| Crystal | Space group | Case | Functional | Calculated energy gap [eV] | expt. |
|---|---|---|---|---|---|
| AgInTe2 | R3m | (11-20) surface, 4.4 Å film | PW91 | 0.79 | bulk AgInTe2 (I-42d): band gap = 1.03 eV |